{"compound": "Li3AuRe4O8F16", "space_group": "Pmm2", "method": "r2SCAN+rVV10", "average volume per atom [Å^3/atom]": 13.2}
{"compound": "SnGeO4", "space_group": "No. 13", "method": "DFT-r2SCAN", "average volume per atom [Å^3/atom]": 10.4}
{"compound": "TbScH4", "space_group": "P4/mmm", "method": "DFT-r2SCAN", "average volume per atom [Å^3/atom]": 10.4}
{"compound": "Th4Rh4PbSn", "space_group": "Pmmm", "method": "DFT-r2SCAN", "average volume per atom [Å^3/atom]": 24.0}
{"compound": "ZrVAs", "space_group": "No. 189", "method": "DFT-r2SCAN", "average volume per atom [Å^3/atom]": 16.8}
{"compound": "Zn(OH)2·H2O", "space_group": "No. 11", "method": "r2SCAN+rVV10", "average volume per atom [Å^3/atom]": 8.4}
{"compound": "TlMgCl3", "space_group": "No. 194", "method": "r2SCAN+rVV10", "average volume per atom [Å^3/atom]": 24.8}
{"compound": "LaCoO3", "space_group": "No. 11", "method": "r2SCAN+U", "average volume per atom [Å^3/atom]": 12.8, "measured": "LaCoO3 (Pm-3m): volume 11.15 Å³/atom (diffraction)"}